[r2SCAN with the coupling to phonons] HfZr4N5 in I4/m: Sommerfeld constant γ from r2SCAN = 13.94 mJ/(mol K²)
[r2SCAN] (11-26) Zr3TaFe8 surface in R3m: surface formation energy = 2.5 J m⁻²
[HSE06, on the structure from r2SCAN+U] Ni2InSbO6 in R3: electronic contribution to the relative permittivity at the HSE06 level = 4.26
[r2SCAN+U] PtVO4 in I41md: calculated density = 8.29 g/cm^3, signed distance to the hull of all other phases (positive above) = -4 meV atom⁻¹
[r2SCAN+U+rVV10] Rb3Mn2Cl7 in I4/mmm: mean atomic volume = 27 Å³ per atom; vs experiment: volume 28.21 Å³/atom (diffraction)
[phonons alone in r2SCAN, at 300 K] cubic perovskite BaNbO3: mean free path of conduction electrons at room temperature with the r2SCAN meta-GGA = 16.0 nm
[r2SCAN] ZrTa2C3 in Immm: magnetic moment per atom = 0.0 μ_B/atom
[Boltzmann equation in r2SCAN] MgCdSe2 in P-4m2: relative coherence contribution to the lattice thermal conductivity at room temperature (BTE, r2SCAN) = 0.78 %, r2SCAN Boltzmann-transport lattice thermal conductivity anisotropy (highest/lowest direction) at room temperature = 1.21, lowest principal lattice thermal conductivity at room temperature from the phonon Boltzmann equation with r2SCAN force constants = 6.63 W m-1 K-1, ⟨Γ/ω⟩ (phonon BTE, r2SCAN, 300 K) = 1.11 %, isotropic average of the lattice thermal conductivity at room temperature at the r2SCAN level = 7.6 W m-1 K-1
[Boltzmann equation in r2SCAN] 27R-SiC: relative coherence contribution to the lattice thermal conductivity at room temperature (BTE, r2SCAN) = 0.38 %, r2SCAN Boltzmann-transport lattice thermal conductivity anisotropy (highest/lowest direction) at room temperature = 1.32, lowest principal lattice thermal conductivity at room temperature from the phonon Boltzmann equation with r2SCAN force constants = 302.85 W m-1 K-1, ⟨Γ/ω⟩ (phonon BTE, r2SCAN, 300 K) = 0.13 %, isotropic average of the lattice thermal conductivity at room temperature at the r2SCAN level = 366.9 W m-1 K-1; vs experiment: SiC (6H, P63mc): thermal conductivity 4.9 W/(cm K) (300 K)
[r2SCAN] Ti3Pd4Zn4 in C2/m: bulk modulus K = 135 GPa
[r2SCAN] Ga2AlAsSe3 in P1, temperature: 300: c-axis phonon thermal conductivity κ_ph at room temperature (Boltzmann transport equation, r²SCAN meta-GGA) = 9.99 W m-1 K-1, increase in κ_L from natural abundance to isotopically pure at room temperature in r2SCAN = 2.4 %
[r2SCAN] LuHgIn in P-62m: magnetic moment per atom = 0.0 μ_B/atom